DFT results

When the (001) facet of TiMo2 in Fmmm (d_slab = 13.1 Å) is calculated with r2SCAN, the work function is 4.8 eV.
When the (11-20) surface of wurtzite InSb in P63mc (6.9 Å film) is calculated with HSE06, the electron affinity is 4.0 eV. Measurements on InSb (F-43m) find an electron affinity of 4.57 eV.
When the point defect Hf_Ta in YTaSi2 in Pmc2_1 (dopant: Hf, 25%) is calculated with PBEsol, the density of states within about 0.4 eV of the Fermi level is 0.353 states/eV per atom.
We ran HSE06@PBE on SnSi5C6 in P3m1 and found that its calculated widest gap near the Fermi level is 1.589 eV and its calculated gap between filled and empty levels is 1.589 eV.
We ran LDA on CsRb5Au2Ge8 in Pmm2 and found that its mean electron mass is 0.65 electron masses.
We ran PBEsol on rutile ruthenia (remark: doubtful: the average over energy may be far from the value at the Fermi level itself, and can even change the other way) and found that its density of states within about 0.4 eV of the Fermi level is 0.641 states/eV per atom.
We ran PBE on the (100) facet of LiBGeO4 in I-4 (d_slab = 6.8 Å) and found that its ionization potential is 5.9 eV.
We ran PBEsol on WMoN2 in P3m1 and found that its density of states within about 0.4 eV of the Fermi level is 0.670 states/eV per atom, its shear modulus (Hill average) is 77.42 GPa, its Young's modulus (Hill average) is 213.9 GPa, its elastic constant C11 is 373.8 GPa, its elastic constant C12 is 208.5 GPa and its elastic constant C13 is 249.0 GPa.
When the (100) facet of WMoSi4 in C2/m (d_slab = 15.7 Å) is calculated with PBEsol (remark: doubtful: it includes the strain energy of another functional's geometry), the surface energy is 2.7 J/m².
When the (11-20) facet of rubidium hexafluoroarsenate(V) in R-3 (d_slab = 7.8 Å) is calculated with HSE03, the electron affinity is 3.8 eV.
We ran PW91 on the (010) facet of Ge5Si in Imm2 (H-terminated 18.2 Å slab) and found that its calculated smallest direct gap is 0.842 eV.
We ran PBEsol+U on HfTi2ZrO8 in P422 and found that its volume is 10 Å³ per atom.
We ran PBE on K2MgCrF6 in I4/mmm and found that its energy of formation is -2.9 eV per atom.
When Si substituting for N (site 1 of 3) in Al4N3P in Pm (under +1.5% of biaxial strain in the (001) plane (on the ordered crystal's own axes), 1 in 12) is calculated with RPBE (remark: doubtful: it includes the strain energy of another functional's geometry), the substitution energy is 4.4 eV.
We ran WC on S substituting for N (next to 3 Si) in Sn3Si3N8 in P-6 (1 in 16) (remark: doubtful) and found that its net spin moment of the cell is 0.133 μB and its largest spin moment on one atom is 0.008 μB.
When the neutral point defect Vac_Mg in MgCd2ZnS4 in Pm (biaxially strained by -1.2% in the (001) plane ({10-10} in parent hexagonal indices), supercell of 32 atoms) is calculated with PBEsol, the mean outward shift of the defect site's first shell of neighbours is -0.090 Å and the largest shift of a host atom is 0.260 Å.
We ran PBE on the (010) facet of M'-type yttrium orthotantalate (d_slab = 11.1 Å) and found that its surface energy is 0.6 J/m².
When the (11-20) facet of In3GaAlP5 in R3m (d_slab = 8.1 Å) is calculated with PBEsol, the calculated band gap is 1.3 eV.
When the (001) facet of fcc zirconium (d_slab = 6.8 Å) is calculated with r2SCAN, the work function is 3.8 eV. Experiment gives Zr (α, P63/mmc) a work function of 4.05 eV.
When a neutral Al-on-Co antisite in CoAl2O4 in Fd-3m (28-atom cell, from the pure elements) is calculated with PBE (remark: doubtful: it includes the strain energy of another functional's geometry), the defect formation energy is -3.4 eV.
We ran HSEsol on the (010) surface of SnGeSb2Te5 in Cm (6.2 Å film) and found that its ionization potential is 4.9 eV.
When aluminium antimonide in F-43m is calculated with PET-OMAD-S (machine-learned potential), the volume is 29 Å³ per atom. Experiment gives it a volume of 28.86 Å³/atom (diffraction).
We ran r2SCAN+D3(BJ) on the (110) surface of SrCaSbI in P4/mmm (13.2 Å film) and found that its calculated smallest direct gap is 0.710 eV.
When Sn2SiGe3 in Cm is calculated with PBEsol, the energy of formation is 0.1 eV per atom.
When the (001) facet of Au2AgSn in Cmcm (d_slab = 7.4 Å) is calculated with PBEsol, the work function is 4.7 eV.
When a film, in (110) orientation, of MgZnO2 (approximately 8 Å thick, {100} in cubic notation) is calculated with PBEsol, the lattice constant a is 4.237 Å, the lattice constant b is 4.245 Å, the mean distance to the nearest neighbour is 2.110 Å and the height between the outermost atoms is 6.491 Å.
We ran HSE06 on Pb3Hf2TiO9 in P3m1 and found that its calculated band gap is 4.1 eV.
We ran PBEsol on the (001) facet of rutile-type zirconium(IV) oxide (d_slab = 9.7 Å) and found that its ionization potential is 6.1 eV.
We ran PBE on the point defect P_Te (site 2 of 3) in Pb6SeTe5 in P-1 (1 out of 10) and found that its lattice constant a is 4.538 Å, its lattice constant b is 7.840 Å, its lattice constant c is 12.11 Å, its mean distance from the doped site to its 6 nearest neighbours is 2.985 Å and its change in volume per atom is -2.995 %.
When WMoS2Se2 in P-6m2 is calculated with PBE0@PBE, the calculated widest gap near the Fermi level is 1.990 eV and the calculated gap between filled and empty levels is 1.990 eV. Experimentally, WMoS2Se2 (alloy, P63/mmc) has an optical gap of 1.74 eV (nanostructure, UV-Vis absorbance).
We ran AM05 on the point defect Sb_Mg in periclase (magnesium monoxide) (1 out of 27) (remark: doubtful: it includes the strain energy of another functional's geometry) and found that its substitution energy is 8.4 eV.
When the neutral point defect Co_Cu in Li4CuCoO4 in P2/m (40-atom host supercell, chemical potentials taken from the elemental phases) is calculated with PBE (remark: doubtful), the defect formation energy is -0.2 eV.